Calculated properties

LiYS2 [R-3m], neutral Li vacancy, 28-atom cell; DFT-r2SCAN; theoretical largest eigenvalue gap in the neighborhood of the Fermi level: 2.450 eV; theoretical energy gap between occupied and unoccupied states: 0.000 eV
MoSe3TeW [P3m1, No. 156], neutral Se on the Te site, 24-atom cell; DFT-HSE06; theoretical largest eigenvalue gap in the neighborhood of the Fermi level: 1.168 eV; theoretical energy gap between occupied and unoccupied states: 1.168 eV
CaF6Sr2 [P-3m1, No. 164], neutral H interstitial defect, 36-atom cell; DFT (LDA); theoretical largest eigenvalue gap in the neighborhood of the Fermi level: 3.087 eV; theoretical energy gap between occupied and unoccupied states: 2.356 eV
Sn3GeSi2N8 [Imm2]; PBEsol0; theoretical largest eigenvalue gap in the neighborhood of the Fermi level: 2.876 eV; theoretical energy gap between occupied and unoccupied states: 2.876 eV
CaSSrTe [R3m, No. 160], neutral S on the Te site, 28-atom cell; PBE+D2; theoretical largest eigenvalue gap in the neighborhood of the Fermi level: 1.731 eV; theoretical energy gap between occupied and unoccupied states: 1.731 eV
MnIn2O4 [I41/amd], N substituting for O, 1 in 16; DFT-HSE06; theoretical largest eigenvalue gap in the neighborhood of the Fermi level: 1.409 eV; theoretical energy gap between occupied and unoccupied states: 1.409 eV; total magnetization of the cell: 1 μB; largest atomic spin magnetic moment: 4.136 μB
Ga3InS2Se2 [P3m1, No. 156], neutral S monovacancy (next to 3 Ga), 32-atom cell; HSEsol (remark: doubtful); theoretical largest eigenvalue gap in the neighborhood of the Fermi level: 0.715 eV
Mg2CdZnO4 [Pmm2]; DFT-HSE06; theoretical largest eigenvalue gap in the neighborhood of the Fermi level: 2.870 eV; theoretical energy gap between occupied and unoccupied states: 2.870 eV
MoSe4W [P-6m2, No. 187], neutral Se monovacancy (next to 3 Mo), 24-atom cell; PBE+D3(BJ); theoretical largest eigenvalue gap in the neighborhood of the Fermi level: 0.218 eV; theoretical energy gap between occupied and unoccupied states: 0.218 eV [measured: Mo0.5W0.5Se2 (monolayer, P63/mmc): optical gap = 1.57 eV (monolayer, 300 K, photoluminescence)]
LiCaN [Pnma]; WC; theoretical largest eigenvalue gap in the neighborhood of the Fermi level: 1.383 eV; theoretical energy gap between occupied and unoccupied states: 1.383 eV
nickel(II) orthosilicate spinel; DFT-r2SCAN; theoretical largest eigenvalue gap in the neighborhood of the Fermi level: 2.330 eV; theoretical energy gap between occupied and unoccupied states: 2.330 eV
B1 lithium chloride, substitutional Zn on the Li site, 1 in 27; DFT-PBEsol; theoretical largest eigenvalue gap in the neighborhood of the Fermi level: 3.657 eV; theoretical energy gap between occupied and unoccupied states: 0.309 eV [measured: undoped LiCl (Fm-3m): band gap = 9.33 eV]
CdO2Zn [P3m1, No. 156], neutral O monovacancy (next to 3 Cd and 1 Zn), 36-atom cell; DFT-PBE; theoretical largest eigenvalue gap in the neighborhood of the Fermi level: 0.907 eV; theoretical energy gap between occupied and unoccupied states: 0.907 eV
rubidium chloride [R-3m, No. 166], substitutional S on the Cl site, under +1% of biaxial strain in the (111) plane, 1 in 16; PBE+D3(BJ); theoretical largest eigenvalue gap in the neighborhood of the Fermi level: 3.619 eV; theoretical energy gap between occupied and unoccupied states: 0.000 eV [measured: undoped RbCl (NaCl structure, Fm-3m): band gap = 8.35 eV]
Cl3Cu4I [R3m, No. 160], substitutional Te on the I site, under -1% of biaxial strain in the (111) plane (on the ordered crystal's own axes), 1 in 4; DFT-r2SCAN; theoretical largest eigenvalue gap in the neighborhood of the Fermi level: 1.017 eV; theoretical energy gap between occupied and unoccupied states: 0.000 eV
gallium(II) telluride, neutral Ga monovacancy in a sheet, under +2.4% of biaxial strain in its plane, 36-atom cell; DFT (LDA); theoretical largest eigenvalue gap in the neighborhood of the Fermi level: 0.647 eV; theoretical energy gap between occupied and unoccupied states: 0.000 eV
CsCd4As3 [P4/mmm]; DFT-r2SCAN; theoretical largest eigenvalue gap in the neighborhood of the Fermi level: 0.615 eV; theoretical energy gap between occupied and unoccupied states: 0.615 eV
GeSb2Se4, substitutional Te on the Se site (site 4 of 4) in a sheet, 1 in 16; HSE06@PBE (remark: doubtful: the step to a band edge, which was taken from another method's bands, may not hold here); theoretical largest eigenvalue gap in the neighborhood of the Fermi level: 0.540 eV; theoretical energy gap between occupied and unoccupied states: 0.540 eV
Pb2HfTiO6 [Pmm2]; DFT-HSE06; theoretical largest eigenvalue gap in the neighborhood of the Fermi level: 3.657 eV; theoretical energy gap between occupied and unoccupied states: 3.657 eV
Hf2SnGeO8 [Immm], neutral O vacancy (next to 1 Ge, 1 Hf and 1 Sn), 36-atom cell; HSE03; theoretical largest eigenvalue gap in the neighborhood of the Fermi level: 2.108 eV; theoretical energy gap between occupied and unoccupied states: 2.108 eV
chalcopyrite zinc germanium diarsenide, substitutional Cu on the Zn site, 25% Cu; DFT-r2SCAN; theoretical largest eigenvalue gap in the neighborhood of the Fermi level: 0.475 eV; theoretical energy gap between occupied and unoccupied states: 0.000 eV [measured: undoped ZnGeAs2 (chalcopyrite, I-42d): band gap = 1.15 eV (300 K)]
alpha-quartz silicon dioxide [P3121, No. 152], neutral O monovacancy, 27-atom cell; PBE0@PBE; theoretical largest eigenvalue gap in the neighborhood of the Fermi level: 7.718 eV; theoretical energy gap between occupied and unoccupied states: 7.718 eV [measured: undoped SiO2 (quartz, P3121): band gap = 9.0 eV (approximate)]
wurtzite AlN [P63mc], In substituting for Al, 1 in 24; HSE06@PBE; theoretical largest eigenvalue gap in the neighborhood of the Fermi level: 4.952 eV; theoretical energy gap between occupied and unoccupied states: 4.952 eV [measured: undoped AlN (2H, P63mc): band gap = 6.2 eV (300 K)]
In3Al3AsSb5 [Pmm2]; HSE06+D3(BJ)-ATM; theoretical largest eigenvalue gap in the neighborhood of the Fermi level: 1.021 eV; theoretical energy gap between occupied and unoccupied states: 1.021 eV
AlGa2N4Sc [P-42m, No. 111], substitutional C on the N site, 25% C; DFT (LDA); theoretical largest eigenvalue gap in the neighborhood of the Fermi level: 1.703 eV; theoretical energy gap between occupied and unoccupied states: 0.178 eV
sinoite (disilicon dinitride oxide), neutral N monovacancy, 30-atom cell; B3LYP (remark: doubtful); theoretical largest eigenvalue gap in the neighborhood of the Fermi level: 2.137 eV
Ge4Si [I-4m2, No. 119], substitutional Al on the Ge site (site 2 of 5), 6.25% Al; DFT-r2SCAN; theoretical largest eigenvalue gap in the neighborhood of the Fermi level: 0.453 eV; theoretical energy gap between occupied and unoccupied states: 0.000 eV [measured: undoped Ge0.8Si0.2 (diamond, random alloy, Fd-3m): band gap = 0.85 eV (300 K)]
stannite-type CCdTS, neutral Cu monovacancy, 32-atom cell; TPSS; theoretical largest eigenvalue gap in the neighborhood of the Fermi level: 0.372 eV; theoretical energy gap between occupied and unoccupied states: 0.000 eV [measured: undoped Cu2CdSnS4 (stannite, I-42m): band gap = 1.29 eV (direct)]
HfSSe [P3m1, No. 156], substitutional Zr on the Hf site, 1 in 9; HSE06@PBE; theoretical largest eigenvalue gap in the neighborhood of the Fermi level: 1.330 eV; theoretical energy gap between occupied and unoccupied states: 1.330 eV
Ge3N8Si3 [P-6, No. 174]; PBE+D3(BJ); theoretical largest eigenvalue gap in the neighborhood of the Fermi level: 3.140 eV; theoretical energy gap between occupied and unoccupied states: 3.140 eV
NaLiAg2Cl4 [Pmm2]; DFT-HSE06; theoretical largest eigenvalue gap in the neighborhood of the Fermi level: 3.566 eV; theoretical energy gap between occupied and unoccupied states: 3.566 eV
TlSe-type thallium indium telluride, substitutional Pb on the Tl site, 1 in 8; DFT-PBE; theoretical largest eigenvalue gap in the neighborhood of the Fermi level: 0.288 eV; theoretical energy gap between occupied and unoccupied states: 0.000 eV [measured: undoped TlInTe2 (I4/mcm): band gap = 0.86 eV (indirect)]